{"compound": "potassium beryllium phosphide KBe4P3", "space_group": "P-43m, #215", "method": "r²SCAN", "volume [Å³/atom]": 17.5}
{"compound": "FeNiCuKrS4", "space_group": "C2/m, #12", "method": "r2SCAN+rVV10", "volume [Å³/atom]": 19.8}
{"compound": "(ClO2F)(ClOF3)", "space_group": "Pnma", "method": "r2SCAN+rVV10", "volume [Å³/atom]": 14.7}
{"compound": "calcium mercury oxide CaHg2O3", "space_group": "P63/mcm, #193", "method": "r²SCAN", "volume [Å³/atom]": 16.9}
{"compound": "ruthenium niobium oxide RuNb2O7", "space_group": "P21/c, #14", "method": "r2SCAN+rVV10", "volume [Å³/atom]": 11.4}
{"compound": "CuAu-ordered GaCuSe2", "method": "r²SCAN", "volume [Å³/atom]": 21.8, "experiment": "GaCuSe2 (I-42d): volume 21.76 Å³/atom (293 K, diffraction)"}
{"compound": "AuCsGeS4", "space_group": "P42/mnm, #136", "method": "r²SCAN", "volume [Å³/atom]": 34.7}
{"compound": "sodium lead selenide Na3PbSe", "space_group": "R-3m, #166", "method": "r2SCANh", "volume [Å³/atom]": 28.3}